Within r²SCAN, cubic KSrWNbO6 in F-43m is found to have a ΔHf of -2.77 eV atom⁻¹. monoclinic ordered Mg0.75Cd0.25O in C2/m was studied in GGA-PBEsol, where its electron effective mass m* equals 0.28 m₀. orthorhombic Cu5NiSn2 in Amm2 (-3% isotropic strain within the (010) plane) was studied in PET-OMat-S (machine-learned potential), where its strain energy per atom equals 12.77 meV atom⁻¹ and its average of the two in-plane principal stresses (tension taken as positive) equals -4.580 GPa. tetragonal Sm2ZnVO6 in P4/mmm was studied in GGA-PBEsol, where its spin polarisation of the electronic states near the Fermi level equals 94.80 % and its largest local magnetic moment (spin contribution) equals 5.269 μ_B. MgAgCu in Imma was studied in rev-vdW-DF2 (remark: doubtful: it includes the strain energy of another functional's geometry), where its ΔHf equals -0.09 eV atom⁻¹. tetragonal InGa2N3 in I-4m2 (+1% isotropic strain within the (001) plane) was studied in GFN1-xTB (tight binding) (remark: without LO-TO splitting), where its ω_max(Γ) equals 465 cm⁻¹. Within GGA-PBEsol, tetragonal SnTiSi2O8 in I-4m2 is found to have a Debye temperature from elastic constants of 692.9 K. Within SevenNet-0 (machine-learned potential), MnP-type NiSi in Pnma (+1% axial strain in the [010] direction) is found to have a volume of 12.2 A^3/atom. In the lab, unstrained NiSi (Pnma) shows a volume of 12.09 Å³/atom (diffraction).